r²SCAN gives rhombohedral Al₅Co₄Cu (space group No. 166) ((0001) in-plane biaxial strain of +1%) a volume of 11.7 Å³/atom.
HSE06 predicts that Ta4Au (space group I4/m) has a volume of 17.9 Å³/atom.
r²SCAN+D3(BJ) gives monoclinic AsITe (space group No. 11) a volume of 32.9 Å³/atom.
SevenNet-0 (machine-learned potential) predicts that tetragonal Ga₅NiSc (space group No. 123) has a volume of 16.6 Å³/atom.
GGA-PBEsol gives monoclinic Mo₃NbTaTi (space group No. 8) a volume of 16.1 Å³/atom.
r²SCAN predicts that hexagonal AlPd₂Zr (space group No. 194) has a volume of 17.1 Å³/atom.
HSE06 gives monoclinic O₆Sr₂TiZr (space group No. 12) a volume of 12.8 Å³/atom.
GGA-PBEsol predicts that orthorhombic CuMg₄O₅ (space group No. 71) has a volume of 9.3 Å³/atom.
r²SCAN predicts that orthorhombic CCo₂ (space group No. 58) (-2.25% [100] uniaxial strain) has a volume of 8.9 Å³/atom. As measured, unstrained CCo2 (Pnnm) has a volume of 9.38 Å³/atom (diffraction).
GGA-PBEsol gives monoclinic OsRu₃Se₄Te₄ (space group No. 12) a volume of 20.5 Å³/atom.
PET-MAD-S 1.6 (machine-learned potential) gives orthorhombic Nb₃P₄ (space group No. 71) (remark: doubtful: it relaxed to a cell whose proportions differ from the given one's by over 8%) a volume of 15.2 Å³/atom.
r²SCAN predicts that orthorhombic As₃Ga₄InP₂ (space group No. 44) has a volume of 22.7 Å³/atom.
PET-OMat-S (machine-learned potential) predicts that cubic GaMgPd₂ (space group No. 225) has a volume of 15.4 Å³/atom.
r²SCAN predicts that monoclinic Ba₂GaInO₅ (space group No. 8) ((001) in-plane biaxial strain of +1%) has a volume of 16.3 Å³/atom.
GFN1-xTB (tight binding) predicts that wurtzite BP (space group P63mc) has a volume of 12.0 Å³/atom. In the lab, BP (F-43m) shows a volume of 11.77 Å³/atom (diffraction).
BEEF-vdW predicts that tetragonal BeMgSe₂ (space group No. 122) has a volume of 21.9 Å³/atom.
PET-OMAD-S (machine-learned potential) gives Ga2Al4N3P3 (space group Cm) a volume of 15.0 Å³/atom.
GGA-PBEsol predicts that cubic CaO₄Y₂ (space group No. 227) has a volume of 15.5 Å³/atom.
GGA-PBEsol gives rhombohedral CuPtSn₆ (space group No. 148) a volume of 23.5 Å³/atom.
GGA-PBEsol predicts that Sn2GePb (space group I-42d) has a volume of 32.7 Å³/atom.
r²SCAN+D3(BJ) predicts that LaZnPTe (space group R-3m) has a volume of 27.6 Å³/atom.
GGA-PBEsol predicts that C15 Cr₂Ti has a volume of 13.0 Å³/atom. As measured, Cr2Ti (P63/mmc) has a volume of 14.05 Å³/atom (diffraction).
LDA predicts that TiSnPtSe6 (space group P3m1) (+2% uniaxial strain along [1-100]) has a volume of 22.1 Å³/atom.
GGA-PBEsol predicts that MnRu (space group Imma) has a volume of 12.6 Å³/atom.